Computed values

NiRhCaGe2 (space group I-4m2), keeping the CaRhNiSi2 lattice | HSE06 (remark: without LO-TO splitting) | highest Γ-point phonon frequency 300 cm-1
wurtzite ZnS (space group P63mc) | PBEsol (remark: without LO-TO splitting) | highest Γ-point phonon frequency 337 cm-1; vs experiment: ZnS (F-43m): highest zone-centre phonon = 277 cm⁻¹ (Raman scattering at room temperature)
In6N5As (space group P31m) | PBEsol (remark: without LO-TO splitting) | highest Γ-point phonon frequency 554 cm-1
Mg3CdTe4 (space group Pmm2) | r²SCAN (remark: without LO-TO splitting) | highest Γ-point phonon frequency 275 cm-1
AlRu3 (space group Fm-3m) | PBEsol (remark: without LO-TO splitting) | highest Γ-point phonon frequency 310 cm-1
CuMnSb (space group P4/nmm) | PBEsol (remark: without LO-TO splitting) | highest Γ-point phonon frequency 268 cm-1
CdGa4P4Se (space group R3m) | PBEsol (remark: without LO-TO splitting) | highest Γ-point phonon frequency 367 cm-1
anti-CdCl2-type diyttrium carbide | LDA (remark: without LO-TO splitting) | highest Γ-point phonon frequency 405 cm-1
PbSnGe3Si3 (space group Pm), (001) biaxial strain, ε = +2% | PBEsol (remark: without LO-TO splitting) | highest Γ-point phonon frequency 369 cm-1
B3AlP3As (space group Amm2) | MACE-MPA-0 (machine-learned potential) (remark: without LO-TO splitting) | highest Γ-point phonon frequency 534 cm-1
AgNiTi2 (space group P4mm) | PET-OMat-S (machine-learned potential) (remark: without LO-TO splitting) | highest Γ-point phonon frequency 289 cm-1
Zr2BTe (space group R-3m) | r²SCAN (remark: without LO-TO splitting) | highest Γ-point phonon frequency 499 cm-1
seleninyl fluoride (space group P21/m) | r2SCAN+D3(BJ) (remark: without LO-TO splitting) | highest Γ-point phonon frequency 1030 cm-1
Sn2Cu2Mg (space group C2/m) | r²SCAN (remark: without LO-TO splitting) | highest Γ-point phonon frequency 216 cm-1
GaScN2 (space group Cm), uniaxial [010] strain of +2%, laterally clamped | HSE06 (remark: without LO-TO splitting) | highest Γ-point phonon frequency 694 cm-1
Ge2STe (space group R-3m) | PBEsol (remark: without LO-TO splitting) | highest Γ-point phonon frequency 234 cm-1
In5As2Sb3 (space group R3m), +1.5% biaxial strain parallel to (11-20), zero out-of-plane strain | PET-OMAD-S (machine-learned potential) (remark: without LO-TO splitting) | highest Γ-point phonon frequency 199 cm-1
KMg4SbBi2 (space group P4/mmm) | PBEsol (remark: without LO-TO splitting) | highest Γ-point phonon frequency 264 cm-1
CuNiTe (space group F-43m), under an applied pressure of 20 GPa | LDA (remark: without LO-TO splitting) | highest Γ-point phonon frequency 292 cm-1
AlIr2Sr2Si (space group P4mm), -4.5% biaxial strain parallel to (001), zero out-of-plane strain | MACE-MPA-0 (machine-learned potential) (remark: without LO-TO splitting) | highest Γ-point phonon frequency 311 cm-1
AlCe3N (space group Pm-3m) | r²SCAN (remark: doubtful; without LO-TO splitting) | highest Γ-point phonon frequency 347 cm-1
Mg2Cd2HgTe5 (space group R3m), -2.4% biaxial strain in the (0001) plane | r²SCAN (remark: without LO-TO splitting) | highest Γ-point phonon frequency 282 cm-1
SnNi6Ta (space group P4/mmm) | HISS (remark: without LO-TO splitting) | highest Γ-point phonon frequency 270 cm-1
Hg4MgSe5 (space group I-4m2) | PBEsol (remark: without LO-TO splitting) | highest Γ-point phonon frequency 280 cm-1
Nb4Ti (space group R-3m) | PET-OMAD-S (machine-learned potential) (remark: without LO-TO splitting) | highest Γ-point phonon frequency 201 cm-1
Cd3MnO4 (space group Pmmm) | MACE-MPA-0 (machine-learned potential) (remark: not the ground state; without LO-TO splitting) | highest Γ-point phonon frequency 424 cm-1
α-cadmium diphosphide, (001) biaxial strain, ε = +1.2% | r²SCAN (remark: without LO-TO splitting) | highest Γ-point phonon frequency 459 cm-1; vs experiment: unstrained CdP2 (P43212): highest zone-centre phonon = 465.7 cm⁻¹ (single crystal, infrared reflectance)
K4Sr4AsPBi2 (space group I4mm) | HSEsol (remark: without LO-TO splitting) | highest Γ-point phonon frequency 196 cm-1
ZrHfSe2Te2 (space group P-3m1), (0001) biaxial strain, ε = +0.5% | r2SCAN+D3(BJ) (remark: without LO-TO splitting) | highest Γ-point phonon frequency 232 cm-1
AlCuRu (space group P4/nmm) | r²SCAN (remark: without LO-TO splitting) | highest Γ-point phonon frequency 332 cm-1
SnCdSeO6 (space group P312) | LDA (remark: without LO-TO splitting) | highest Γ-point phonon frequency 667 cm-1
Sc3C (space group R-3m) | MACE-MPA-0 (machine-learned potential) (remark: without LO-TO splitting) | highest Γ-point phonon frequency 409 cm-1